Simulation summary

formula	symmetry	system	functional	remark	calculated smallest valence-to-conduction band separation at the same k-point [eV]	measured
ZnB12O14(OH)10	P21/c	using the r2SCAN-rVV10 relaxed structure	DD-RSH-CAM with spin-orbit coupling	-	11.12	-
Dy2S3	Pnma	-	vdW-DF-cx	4f levels left out	0.62	band gap 1.77 eV (orthorhombic)
LaCuOSe	P4/nmm	-	r²SCANh	-	2.61	band gap 2.8 eV (direct)
chalcopyrite CuAlSe2	-	with r2SCAN cell and atomic positions	DD-r²SCANH with spin-orbit coupling	-	2.48	band gap 2.7 eV (chalcopyrite, direct)
SrMg3SiN4	I41/a	with r2SCAN cell and atomic positions	HISS	-	4.89	-
Na6Si3OS8	P21/c	with r2SCAN cell and atomic positions	r²SCANh	-	4.80	-
ThOS	P4/nmm	-	PBE0	-	2.69	band gap 2.22 eV (single crystal, single-crystal optical absorption)
cubic Rb2TeBr6	-	using the r2SCAN-rVV10 relaxed structure	G0W0@r²SCAN	-	3.65	-
CsMnBr3	P63/mmc	-	LDA	-	1.51	-
β-Ga2O3	C2/m	-	GGA-PBEsol	-	2.21	smallest direct gap 4.9 eV (β, ARPES)
iridarsenite (IrAs2)	-	with r2SCAN cell and atomic positions	DD-r²SCANH with spin-orbit coupling	-	1.40	-
BaSm2ZnO5	Pnma	-	r²SCAN+rVV10	4f levels left out	3.48	-
KSb5S8	Pc	using the r2SCAN-rVV10 relaxed structure	GLLB-SC	-	2.69	optical gap 1.82 eV (crystalline)
Cu2MgSiS4	Pmn21	-	optB86b-vdW	-	1.72	band gap 3.2 eV (orthorhombic)
P2Se5	P21/c	-	GGA-PBE	-	1.38	-
Cd4As2Br3	Pa-3	using the r2SCAN-rVV10 relaxed structure	CAM-B3LYP	-	4.31	-
monoclinic NiP2	C2/c	-	vdW-DF-cx	-	0.29	band gap 0.5 eV (monoclinic, polycrystal, thermal gap, extrapolated to 0 K, resistivity versus temperature)
PbCl2-type BaBr2	-	using the r2SCAN-rVV10 relaxed structure	HSE	-	5.34	-
Cu2CoSnS4	I-42m	-	GGA-PBE	-	0.17	-
beta-GaS	P63/mmc	using the r2SCAN-rVV10 relaxed structure	evGW0	-	3.28	smallest direct gap 2.92 eV (modulated reflectance at room temperature)
half-Heusler HfPdSn	F-43m	-	r²SCAN+D4	-	1.56	-
La4InSbS9	P41212	-	r²SCAN0	-	4.17	optical gap 2.07 eV
Fe2B2O5	P-1	-	GGA-PBE	-	0.42	band gap 3.6 eV (absorption edge from diffuse reflectance)
chalcopyrite AgAlTe2	-	-	HSE	-	2.08	band gap 2.27 eV (chalcopyrite, direct)